At the sX-LDA level, Pb4Te2SSe [Cm] shows a calculated E_g^dir of 1.093 eV. According to r²SCAN+D3(BJ), ReTi2S2Se4 [P3m1] has a mean density of states in a window of roughly ±0.2 eV centred on E_F of 0.393 states/eV per atom. According to DFT (r2SCAN), CrMn2 [Fd-3m] (on the lattice of WMn2) (remark: doubtful) has a total magnetic moment per atom of 1.21 μB/atom. According to DFT (LDA), Li4CdN2 [C2/m] has a directional harmonic mean hole mass ⟨1/m_h*⟩⁻¹ of 1.165 m₀, a Voigt–Reuss–Hill shear modulus of 45.94 GPa, a VRH-averaged elastic modulus E of 114.4 GPa, a ν_VRH of 0.245 and a polycrystalline longitudinal elastic wave velocity v_l of 6.010 km s⁻¹. According to PBEsol+SOC, EuMg2 [P6/mmm] has a mean density of states in a window of roughly ±0.4 eV centred on E_F of 1.916 states/eV per atom, a largest local magnetic moment (spin contribution) of 6.606 Bohr magnetons and a max. abs. orbital moment on a single atom of 0.310 Bohr magnetons. At the MACE-MPA-0 (machine-learned potential) level, Sr6In2O [Fm-3m] (-1% uniaxial strain along [111]) shows an average volume per atom of 33.7 Å³ per atom. According to DFT (r2SCAN), ScPd2Li [Fm-3m] (on the lattice of ScPd2Pb) has a mean density of states in a window of roughly ±0.2 eV centred on E_F of 0.477 states/eV per atom and a Fermi-surface average of v_F of 5.778 10⁵ m/s. At the MACE-MPA-0 (machine-learned potential) level, Co4PdPt [Cm] shows a Voigt–Reuss–Hill shear modulus of 91.52 GPa, a VRH-averaged elastic modulus E of 237.8 GPa, a ν_VRH of 0.299, a polycrystalline longitudinal elastic wave velocity v_l of 5.234 km s⁻¹, a transverse elastic wave velocity in the polycrystal of 2.802 km s⁻¹ and a Debye temperature Θ_D from the average sound velocity of 398.8 K. According to DFT (r2SCAN), LaPdIn4Ga2 [P4/mmm] has an average volume per atom of 22.8 Å³ per atom. At the DFT (LDA) level, HCl3 [P2_1/m] shows a ΔH_f of -0.43 eV/atom. At the DFT (r2SCAN) level, CaSbO3 [C2/m] shows an incompressibility of 146 GPa. According to DFT (PBEsol), Mg2Ga2O5 [P6_3/mmc] has a ΔH_f of -2.26 eV/atom. According to hybrid DFT (HSE06), Sc4RuCo [I422] (at 4 GPa) has a mean density of states in a window of roughly ±0.2 eV centred on E_F of 0.654 states/eV per atom, a Voigt–Reuss–Hill shear modulus of 21.44 GPa, a VRH-averaged elastic modulus E of 60.45 GPa, an elastic stiffness coefficient c11 of 178.3 GPa, an elastic stiffness coefficient c12 of 109.4 GPa and an elastic stiffness coefficient c13 of 54.50 GPa. At the DFT (r2SCAN) level, Ba2FePtO6 [Fm-3m] (-0.8% biaxial strain in the (110) plane) shows a total magnetic moment per atom of 0.60 μB/atom. At the PET-OMAD-S+D3(BJ) (machine-learned potential) level, Hg2Zn4SeTe5 [P3m1] shows a ΔH_f of -0.23 eV/atom. At the DFT (LDA) level, Hf6CoGa2 [P-62m] (at 12 GPa) shows a mean density of states in a window of roughly ±0.2 eV centred on E_F of 1.000 states/eV per atom. According to DFT (PBEsol), SrMg5Te6 [C2/m] has a ΔH_f of -0.95 eV/atom. At the PBEsol+DMFT level, Nb3TeI7 [P3m1] shows a largest paramagnetic-state d-shell local moment at long times of 0.081 Bohr magnetons and a largest instantaneous d-shell moment m_inst of 1.686 Bohr magnetons. At the DFT (LDA) level, Zn2Sc3AlO8 [R-3m] shows a CBM effective mass of 0.37 m₀. At the DFT (r2SCAN) level, La3GeS2 [C2/m] (Immm order) shows a mean density of states in a window of roughly ±0.4 eV centred on E_F of 0.339 states/eV per atom. According to N12, KTlI2 [R-3m] (at 6 GPa) has a calculated energy gap of 2.83 eV. At the hybrid DFT (HSE06) level, BaSrTi2O6 [P4/mmm] (+0.8% biaxial strain in the (001) plane) shows a calculated E_g^dir of 3.433 eV. In experiments on BaSrTi2O6 (alloy, Pm-3m), the smallest direct gap is 3.96 eV (film, optical transmittance). At the r²SCAN+D3(BJ) level, C14H10Al2Cl4O4 [P-1] shows a ΔH_f of -0.68 eV/atom. According to DFT (r2SCAN), PuCo3 [R-3m] (+1% biaxial strain in the (0001) plane) has a mean density of states in a window of roughly ±0.4 eV centred on E_F of 1.656 states/eV per atom, a spin polarisation near the Fermi level of -6.26 % and a largest local magnetic moment (spin contribution) of 4.395 Bohr magnetons.